Within SevenNet-l3i5 (machine-learned potential), BaLaAlO4 (I4mm) (remark: doubtful: it relaxed to a cell whose proportions differ from the given one's by over 8%) is found to have a lowest zone-center optical phonon frequency (negative if imaginary) of 98.09 1/cm.
Ta2O5 (Pmm2) was studied in SevenNet-0 (machine-learned potential) (remark: doubtful), where its ΔHf equals -2.85 eV/atom. As measured, Ta2O5 (phase not stated) has a formation enthalpy of -489 kcal/mol (298 K).
ordered Ta₀.₅Nb₀.₅P (Pm) was studied in DFT-r2SCAN, where its ΔHf equals -0.50 eV/atom.
Within PET-OMat-S (machine-learned potential), O1 Zn1 (F4̄3m) ([111] axis strained uniaxially by +3%) is found to have an atomic volume of 12.6 Å³/atom. As measured, unstrained O1 Zn1 (P63mc) has a volume of 11.90 Å³/atom (298 K, diffraction).
Within MACE-MPA-0+D3(BJ) (machine-learned potential), Ga1 In1 O3 (C2/m) is found to have a ΔHf of -1.86 eV/atom.
O5 V2 (I4/mmm) was studied in DFT-PBE, where its density of states N(E) averaged over approximately EF ± 0.2 eV equals 0.309 states/eV per atom.
Co1 Pt1 Si4 (P4/mmm) was studied in DFT-PBEsol, where its lowest zone-center optical phonon frequency (negative if imaginary) equals 133.6 1/cm.
A 2D sheet of Mo1 S3 (+0.75% uniaxial strain along the shortest lattice vector) was studied in DFT-PBE (remark: doubtful: the cells may differ in a second way, such as a distortion that only some of them made, so their differences needn't come from the stated change), where its CBM depth below vacuum equals 5.39 eV.
Within DFT (LDA), ZnCo (Pm-3m) is found to have a density of states N(E) averaged over approximately EF ± 0.2 eV of 1.442 states/eV per atom, an average vF of 2.153 10⁵ m/s, a spin polarisation of the electronic states near the Fermi level of -74.04 %, a max. atomic spin moment ms of 0.583 μB, a polycrystalline shear modulus in the Voigt-Reuss-Hill approximation of 91.65 GPa and a Young's modulus (Voigt–Reuss–Hill average) of 241.0 GPa.
Within DFT-PBEsol, Ba2 O6 Sn1 Ti1 (P4/mmm) is found to have a cell length a of 5.716 Å, a c-axis lattice parameter of 4.062 Å, a density of 6.722 g/cm3, an average nearest-neighbour interatomic distance of 2.163 Å, a shortest bond length from Ba to its first coordination sphere of 2.858 Å and a distance from Ba to its farthest first-shell neighbor of 2.866 Å.
Ba1 Ca1 O6 Ti2 (P4/mmm) ([110] axis strained uniaxially by +1%) was studied in DFT-PBEsol, where its electron effective mass m* equals 0.56 m_0.
Ge2 Sb2 Te5 (Cm) ((001) in-plane biaxial strain of +2%) was studied in rev-vdW-DF2, where its mean in-plane normal stress in the tension-positive convention equals 1.567 GPa.
ZrTiSn2S8 (C2/m) (-1.2% biaxial strain in the (001) plane) was studied in GW (G0W0 from PBE), where its theoretical energy gap equals 0.84 eV.
Bi2 Ca1 Mg2 (P3̄m1) was studied in DFT-PBEsol, where its lowest zone-center optical phonon frequency (negative if imaginary) equals 57.22 1/cm.
S1 Se1 W1 (P6̄m2) (P6̄m2-type order, 35% pairs of dissimilar atoms) was studied in PBE+D3(BJ), where its density equals 8.778 g/cm3, its average nearest-neighbour interatomic distance equals 2.463 Å, its cell length a equals 3.215 Å and its c-axis lattice parameter equals 24.93 Å.
Nb2 W3 (I4/mmm) (at the lattice parameters of W₃Mo₂) was studied in DFT-PBEsol, where its density of states N(E) averaged over approximately EF ± 0.2 eV equals 0.501 states/eV per atom, its Drude plasma energy ħω_p averaged over directions equals 7.745 eV, its ħω_p,ab equals 7.941 eV, its Drude plasma energy ħω_p along the c axis equals 7.338 eV, its ρ × λ (directional average) equals 7.443 10⁻¹⁶ Ω m² and its ρλ figure of merit for basal-plane transport equals 7.021 10⁻¹⁶ Ω m².